Computed values

According to r²SCANh, LaMoN3 (space group R3c) has a formation energy per atom of -1.08 eV per atom.
According to r²SCAN, lithium magnesium aluminum telluride (Li₂MgAl₂Te₅) (space group No. 20) has a V/N of 30.9 A^3/atom.
According to r²SCAN+rVV10, NiAl2S4 (space group P-3m1) has a V/N of 19.3 A^3/atom.
According to r²SCAN, sodium vanadium hydride (NaVH₄) (space group No. 123) has a net spin moment of 0.00 μB per atom.
At the r²SCAN+rVV10 level, Rb2Se (space group Pnma) shows a ρ_calc of 3.67 g/cm3 and a cohesive energy per atom of 2.72 eV per atom. In the lab, Rb2Se (Fm-3m) shows a density of 3.22 g/cm³ and a cohesive energy of 2.78 eV per atom (heats of formation).
At the r²SCAN level, Zr₂Fe₃Be intermetallic (space group No. 194) shows a spin polarization P of the electric current (P < 0 for minority spin) of 0.0 %.
According to r²SCAN+U, CrHF₂ (space group No. 141) has a ρ_calc of 2.58 g/cm3.
According to r²SCAN+U, anatase titanium(IV) oxide has a V/N of 11.5 A^3/atom. Experiment gives TiO2 (I41/amd) a volume of 11.35 Å³/atom (298 K, diffraction).
At the r²SCAN level, rock-salt LaSb (space group Fm-3m) (no spin) shows a shear modulus of 33 GPa and a Young's modulus of 83 GPa.
According to GGA-PBE, cesium potassium sodium antimonide (Cs₃K₂NaSb₂) (space group No. 10) has a formation energy per atom of -0.41 eV per atom.
According to r²SCAN+rVV10, cobaltous sulfide (CoS) (space group No. 164) has a ρ_calc of 4.56 g/cm3, a cohesive energy per atom of 4.38 eV per atom and a total DOS at the Fermi energy of 0.546 per eV per atom. Measurements on CoS (P63/mmc) find a density of 5.95 g/cm³ and a cohesive energy of 4.1 eV per atom.
At the r²SCAN level, Gd₂Pd₂Pt₅ intermetallic (space group No. 5) shows a ρ_calc of 15.47 g/cm3, a formation energy with respect to competing phases of 0 meV/atom, a cohesive energy per atom of 5.84 eV per atom and a total DOS at the Fermi energy of 0.46 per eV per atom.
According to HSE, cesium hexachlorobismuthate(III) (Cs₃BiCl₆) (space group No. 14) has a computed direct gap Eg^dir of 5.10 eV.
At the r²SCAN+rVV10 level, CrSeI (space group No. 59) shows a ρ_calc of 5.21 g/cm3, a formation energy with respect to competing phases of 6 meV/atom and a cohesive energy per atom of 3.38 eV per atom.
According to GGA-PBE, sodium fluoborate (NaBF₄) (space group No. 82) has a computed band gap Eg of 7.19 eV.
According to r²SCAN+rVV10, EuZnSn intermetallic (space group No. 186) has a V/N of 24.4 A^3/atom.
According to r²SCAN, Sc2Zr11Al3 (space group I4/mmm) has a formation energy per atom of -0.21 eV per atom.
At the PBE against the same mixture level, beryllium manganese oxide (BeMnO₂) (space group No. 115) (compare: mixture) shows a PBE energy relative to the mixture of competing phases of 24 meV/atom.
According to BSE on r²SCAN, thallium silver fluoride (TlAgF₆) (space group No. 2) (element: F, site: F1) has a redshift of the first fluorine K-edge peak from the conduction band onset by the Bethe-Salpeter equation of 3.1 eV and a fluorine K-edge XANES linear dichroic signal of 4.88 Mb.
According to HSE, lithium copper tantalum selenide (LiCu₂TaSe₄) (space group No. 111) has a V/N of 25.9 A^3/atom.
At the r²SCAN+rVV10 level, RbAgO2 (space group Cmcm) shows a shear modulus of 14 GPa and a Young's modulus of 38 GPa.
At the r²SCAN+rVV10 level, platinum ditelluride (PtTe₂) (space group No. 61) shows a computed band gap Eg of 0.67 eV. Measurements on PtTe2 (layered 1T, P-3m1) find a band gap of 0.5 eV (monolayer, scanning tunneling spectroscopy).
At the r²SCAN+U fit to orders level, beta-NaFeO2-type lithium iron dioxide (transition: Néel) shows a MFA antiferromagnetic transition temperature T_N by energy-mapping analysis of 1031 K, a Curie-Weiss temperature from energy mapping of -1052 K, a magnon band width W_mag (fit to spin configurations) of 108 meV and a magnon velocity from energy mapping of 32.9 km/s.
At the r²SCAN+U level, thallium iron chromium fluoride (TlFeCrF₆) (space group No. 119) shows a largest atomic magnetic moment of 3.47 Bohr magnetons, a volume magnetization μ0M of 0.62 T and a magnetic energy difference ΔE = E_other − EFM (lowest-energy other order) of 4 meV per magnetic atom.
At the HSE level, dysprosium metaborate (DyB₃O₆) (space group No. 15) (remark: 4f levels left out) shows a computed band gap Eg of 7.63 eV.
According to r²SCAN, Mg₂Ni₃Ga intermetallic (space group No. 164) has a net spin moment of 0.14 μB per atom.
According to HSE, chalcopyrite lithium indium ditelluride has a computed band gap Eg of 2.29 eV. In the lab, it shows a band gap of 1.5 eV (tetragonal, direct).
At the r²SCAN level, rubidium gadolinium fluoride (RbGdF₄) (space group No. 123) shows a ρ_calc of 5.27 g/cm3, a formation energy with respect to competing phases of 28 meV/atom and a cohesive energy per atom of 5.30 eV per atom.
According to GGA-PBE, CaMnSn intermetallic (space group No. 129) has a formation energy per atom of -0.30 eV per atom.
According to GGA-PBE, nickel tantalum sulfide (Ni₃Ta₂S₈) (space group No. 69) has a net spin moment of 0.00 μB per atom.
According to HSE, barium yttrium bismuth oxide (Ba₂YBiO₆) (space group No. 87) has a computed band gap Eg of 3.76 eV.
At the r²SCAN level, NbRu3B (space group Pm-3m) (no spin) shows a computed band gap Eg of 0.00 eV.